Computed values

We ran r2SCAN meta-GGA on MgS [F-43m] and found that its hole mass (harmonic mean over directions) is 0.731 m_e.
We ran DFT (PBEsol) on BaCaW2O8 [I-4] (at 10 GPa) and found that its hole mass (harmonic mean over directions) is 1.681 m_e.
We ran LDA (VWN) on a 2D form of indium monoselenide (uniaxial ε = +1% along the shortest lattice translation) and found that its hole mass (harmonic mean over directions) is 0.661 m_e.
We ran DFT (PBEsol) on Ga4P2AsSb [#8] (remark: doubtful: the gap is so narrow that the bands may be inverted) and found that its hole mass (harmonic mean over directions) is 0.097 m_e.
When lithium niobate [#148] (using the LiAsO3 cell parameters) is calculated with DFT (PBE), the hole mass (harmonic mean over directions) is 2.080 m_e.
We ran r²SCAN+rVV10 on B2NP [#156] and found that its hole mass (harmonic mean over directions) is 0.305 m_e.
We ran DFT (PBE) on La2Ti2O7 [Fd-3m] (on the lattice of La2Zr2O7) (remark: doubtful) and found that its hole mass (harmonic mean over directions) is 1.448 m_e.
We ran r2SCAN meta-GGA on YScGaN3 [C2/m] (on the lattice of YScAlN3) and found that its hole mass (harmonic mean over directions) is 0.470 m_e.
When Hf3ZrO8 [#111] (-0.75% isotropic strain within the (001) plane) is calculated with DFT (PBE), the hole mass (harmonic mean over directions) is 1.294 m_e, the energy relative to the unstrained cell is 2.194 meV/atom and the mean in-plane stress, positive in tension is -4.176 GPa.
We ran DFT-LDA on alpha-GaPO4 [P3121] (-2.4% biaxial strain in the (0001) plane) (remark: doubtful) and found that its hole mass (harmonic mean over directions) is 5.334 m_e.
We ran DFT (PBE) on TaNbO5 [I4mm] (at 4 GPa) (remark: doubtful) and found that its hole mass (harmonic mean over directions) is 1.504 m_e.
We ran vdW-DF-cx on elpasolite cesium sodium yttrium fluoride (remark: doubtful) and found that its hole mass (harmonic mean over directions) is 6.512 m_e.
When B1 rubidium fluoride (-1% isotropic strain within the (110) plane) is calculated with PBE+D4 (remark: doubtful), the hole mass (harmonic mean over directions) is 3.103 m_e.
We ran r2SCAN meta-GGA on zirconium germanate [#115] (remark: doubtful) and found that its hole mass (harmonic mean over directions) is 1.578 m_e.
When Sr6GaN5 [#193] is calculated with r²SCAN+D3(BJ), the hole mass (harmonic mean over directions) is 2.047 m_e, the shear modulus (Hill average) is 32.24 GPa, the Young's modulus (Hill average) is 83.64 GPa, the elastic constant C11 is 127.4 GPa and the elastic constant C12 is 50.93 GPa.
We ran GFN1-xTB (tight binding) on W2SSe3 [#12] and found that its hole mass (harmonic mean over directions) is 0.758 m_e.
When TlGeI3 [R3m] (+1.6% uniaxial strain along [0001]) is calculated with GLLB-SC, the hole mass (harmonic mean over directions) is 0.248 m_e.
We ran revTPSS on SnSi7C8 [#160] and found that its hole mass (harmonic mean over directions) is 0.595 m_e.
When Al4PAsSb2 [Cm] is calculated with PBE+D3(BJ), the hole mass (harmonic mean over directions) is 0.222 m_e.
We ran r²SCAN+D3(BJ)-ATM on cubic strontium chloride (-1% isotropic strain within the (001) plane) and found that its hole mass (harmonic mean over directions) is 1.039 m_e, its energy relative to the unstrained cell is 1.530 meV/atom and its mean in-plane stress, positive in tension is -0.884 GPa.
When BaCaTi2O6 [#123] (+2% strain along the [001] axis, no transverse cell relaxation) is calculated with DFT (PBE) (remark: doubtful), the hole mass (harmonic mean over directions) is 1.240 m_e.
We ran DFT-LDA on Zn2PI [P3m1] and found that its hole mass (harmonic mean over directions) is 0.247 m_e, its shear modulus (Hill average) is 17.04 GPa, its Young's modulus (Hill average) is 45.12 GPa, its elastic constant C11 is 102.1 GPa and its elastic constant C12 is 45.96 GPa.
We ran DFT (PBEsol) on Cs2Al2Br3Cl3 [Fmm2] and found that its hole mass (harmonic mean over directions) is 0.678 m_e.
We ran PBEsol+D3 on In4TeSe2S [#156] (remark: doubtful: the gap is so narrow that the bands may be inverted) and found that its hole mass (harmonic mean over directions) is 0.077 m_e.
We ran PW91+U on lanthanum ferrite [#156] (using the LaScO3 cell parameters) and found that its hole mass (harmonic mean over directions) is 1.721 m_e and its largest spin moment on one atom is 4.251 μB. In experiments on unstrained LaFeO3 (orthorhombic perovskite, Pnma), the ordered moment is 4.6 μB (for Fe).
When wurtzite cadmium sulfide [#186] (-1.2% isotropic strain within the (11-20) plane) is calculated with rSCAN, the hole mass (harmonic mean over directions) is 0.404 m_e. In experiments on unstrained CdS (P63mc), the hole mass is 0.8 m_e (300 K).
When LiGaO2 [P4/mmm] (+1.6% uniaxial strain along [001]) is calculated with PW91, the hole mass (harmonic mean over directions) is 1.167 m_e.
When BeZnS2 [#156] is calculated with DFT (PBEsol), the hole mass (harmonic mean over directions) is 0.547 m_e.
We ran DFT (PBE) on SnSi3C4 [#215] (+1.6% strain along the [111] axis, no transverse cell relaxation) and found that its hole mass (harmonic mean over directions) is 0.616 m_e, its energy relative to the unstrained cell is 3.973 meV/atom and its uniaxial stress, positive in tension is 6.693 GPa.
When IGZO [#160] (-1.6% isotropic strain within the (0001) plane) is calculated with r²SCAN+rVV10 (remark: doubtful), the hole mass (harmonic mean over directions) is 1.189 m_e.
We ran GFN1-xTB (tight binding) on a 2D form of WMoS3Se (uniaxial strain εyy = -0.8%, y in-plane and ⊥ shortest lattice vector) (remark: doubtful) and found that its hole mass (harmonic mean over directions) is 1.577 m_e.
When Mg2Zn3O5 [#44] is calculated with DFT (PBEsol), the hole mass (harmonic mean over directions) is 1.208 m_e, the shear modulus (Hill average) is 41.54 GPa, the Young's modulus (Hill average) is 113.0 GPa, the Poisson's ratio (Hill average) is 0.360 and the longitudinal speed of sound in a polycrystal is 6.470 km/s.